First-principles data

crystal; symmetry; system; observed; theory; remark; result
Mo1 O3; No. 173; +2.4% (10-10) biaxial strain; unstrained Mo1 O3 (Pnma): electronic permittivity 5.7, refractive index 2.3; DFT-PBEsol; -; "lowest optical phonon at the zone centre (negative if imaginary) 145.0 cm⁻¹; mean electronic relative permittivity 6.171; long-wavelength refractive index (mean over directions) 2.484"
As1 Ga2 In1 Sb2; No. 156; -3.6% (0001) biaxial strain; -; DFT-r2SCAN; -; volume 27 Å³/atom
As2 Ba1 O8 Zr1; No. 164; -; -; SevenNet-l3i5 (machine-learned potential); -; lowest optical phonon at the zone centre (negative if imaginary) -49.29 cm⁻¹
Au1 Cu6 Ge1; No. 187; -; -; DFT (LDA); -; calculated band gap 0.0 eV
NaKH2; R3m; -; -; MS2; -; volume 18 Å³/atom
CdI2-type NiO2; -; -1.6% axial strain in the [1-100] direction; -; DFT (LDA); doubtful: it relaxed to a cell whose proportions differ from the given one's by over 8%; volume 9 Å³/atom
In1 Ti2; No. 63; -2.25% (001) biaxial strain; -; DFT-PBEsol; without LO-TO splitting; top optical phonon 299 cm-1
ordered Cs0.5Na0.5AgSe; No. 164; -; -; PBEsol+D3(BJ); -; volume 24 Å³/atom
InGa4N5; R3m; -; -; DFT-HSE06; -; lowest optical phonon at the zone centre (negative if imaginary) 70.17 cm⁻¹
Mg1 Zn1 Zr1; No. 129; +2.4% (001) biaxial strain; -; DFT (LDA); -; volume 19 Å³/atom
Ti2MoZr6N3; C2/m; -2% uniaxial strain along [010]; -; DFT-PBEsol; -; calculated band gap 0.0 eV
Br3 Cl1 K1 Na2 Tl1; No. 6; -; -; DFT-HSE06; -; "density 3.780 g/cm³; mean distance to the nearest neighbour 3.041 Å; lattice constant a 7.636 Å; lattice constant b 4.403 Å; lattice constant c 7.802 Å; β of the conventional cell 109.0 °"
C4 Eu3 Fe4 La1; No. 107; -; -; HISS; -; net moment 2.1 μB/atom
BiInO3; Pna21; -1.2% biaxial strain in the (001) plane; -; DFT-PBEsol; -; "energy relative to the unstrained cell 2.265 meV/atom; mean in-plane stress, positive in tension -2.126 GPa"
HfMnPtRh; F-43m; -; -; PET-OMat-S (machine-learned potential); -; lowest optical phonon at the zone centre (negative if imaginary) 91.30 cm⁻¹
Ba1 La1 N1 O1; No. 160; -; -; PET-OMat-S (machine-learned potential); -; lowest optical phonon at the zone centre (negative if imaginary) 56.39 cm⁻¹
Sr2Au; Pnnm; -; -; r2SCAN+SOC; -; energy of formation -0.6 eV/atom
rhombohedral Al4C3; -; -; highest zone-centre phonon 864.4 cm⁻¹ (powder, Raman); DFT-PBEsol; without LO-TO splitting; top optical phonon 858 cm-1
Ga2 Mg1 Se2 Te2; No. 1; -; -; r2SCAN+D4; -; volume 29 Å³/atom
As1 Li2 S4 Tl1; No. 121; -; -; DFT (LDA); -; energy of formation -0.8 eV/atom
Hf2ZrCrN2; Amm2; -; -; DFT-HSE06; -; net moment 0.3 μB/atom
ordered AgCd0.5Zn1.5AlS4; No. 1; -; -; mBEEF; -; mean electron mass 0.24 m_e
Ba2 Bi1 In1 S5; No. 36; -; -; DFT-HSE06; -; energy of formation -1.4 eV/atom
Ag3 Bi6 Ni2 Pt1; No. 148; -; -; DFT-PBEsol; -; lowest optical phonon at the zone centre (negative if imaginary) 54.29 cm⁻¹
rutile SnO2; -; -; volume 11.92 Å³/atom (diffraction); PET-OMAD-S+D3(BJ) (machine-learned potential); -; volume 12 Å³/atom
In5PAs2Sb2; C2/m; +2.25% shear strain between [001] and [010]; -; DFT-PBEsol; -; calculated band gap 0.0 eV
Pb1 Si5; No. 12; -; -; DFT-r2SCAN; -; mean distance from the Pb site to its 4 nearest neighbours 2.630 Å
PdAu5; Cmmm; -; -; SevenNet-l3i5 (machine-learned potential); -; lowest optical phonon at the zone centre (negative if imaginary) 63.77 cm⁻¹
ZrCu2Ga; Fm-3m; -0.75% uniaxial strain along [111]; -; DFT-PBEsol; -; lowest optical phonon at the zone centre (negative if imaginary) 139.6 cm⁻¹
O8 Pb1 Si2 Sn1; No. 12; -; -; DFT-r2SCAN; without LO-TO splitting; top optical phonon 827 cm-1
CaSi2Al2; P4/nmm; -; CaSi2Al2 (P-3m1): volume 21.11 Å³/atom (diffraction); DFT-HSE06; -; volume 20 Å³/atom
Ag1 Hg2 In1 S4; No. 121; +3% uniaxial deformation along [001], cell otherwise fixed; -; DFT-r2SCAN; -; lowest optical phonon at the zone centre (negative if imaginary) 27.18 cm⁻¹